Sc5SbSe4Te5 (Cm, No. 8) | DFT-LDA | mean atomic volume 26.4 Å^3/atom
BaAg2SnS4 (I222, No. 23), +0.5% biaxial strain in the (001) plane | SevenNet-l3i5 (machine-learned potential) | mean atomic volume 26.3 Å^3/atom; vs lab value: unstrained BaAg2SnS4 (I222): volume 24.78 Å³/atom (diffraction)
In3Ag5O4 (Cm, No. 8) | MACE-MPA-0 (machine-learned potential) (remark: doubtful: it relaxed to a cell whose proportions differ from the given one's by over 8%) | mean atomic volume 19.5 Å^3/atom
matlockite-type BaFI (P4/nmm, No. 129), +1.6% uniaxial strain along [100], other dimensions held | PBEsol+D3(BJ) (remark: doubtful) | orientationally averaged effective hole mass (harmonic average) 0.903 m₀
Ti2SSe3 (P3m1), on the lattice of Mo2SSe3 | GFN1-xTB (tight binding) (remark: doubtful: it relaxed to a cell whose proportions differ from the given one's by over 8%) | theoretical energy gap 0.02 eV
In2GaP3 (Imm2, No. 44), +6.75% shear strain between [010] and [001] | PBE0@PBE | theoretical direct band gap 1.956 eV
HfSi5N8 (I-4) | GFN1-xTB (tight binding) | electron effective mass m* 4.36 m₀
ScYN2 (P3m1, No. 156) | GGA-PBE | orientationally averaged effective hole mass (harmonic average) 0.447 m₀